DFT results

MoNbZrN3 in #182; r²SCAN; DOS within ~0.4 eV of E_F: 0.303 states/eV per atom
Rb2LiN in #115; LDA; DOS within ~0.4 eV of E_F: 0.600 states/eV per atom
FeNi in #12; PBEsol+SOC; DOS within ~0.4 eV of E_F: 0.834 states/eV per atom; maximum atom-resolved spin moment: 2.519 Bohr magnetons; highest atom-resolved orbital moment m_L in absolute value: 0.045 Bohr magnetons [experiment: FeNi (alloy, Fm-3m): ordered moment 2.6 μB (for Fe, neutron diffuse scattering)]
V2WTaS8 in #25, biaxial ε_∥ = +0.8%, (010) plane; rVV10; DOS within ~0.4 eV of E_F: 0.469 states/eV per atom; spin polarisation in the vicinity of the Fermi level: -11.48 %; maximum atom-resolved spin moment: 1.077 Bohr magnetons; total energy per atom referenced to zero strain: 1.677 meV/atom; direction-averaged in-plane stress σ_ip (positive for tension): 1.779 GPa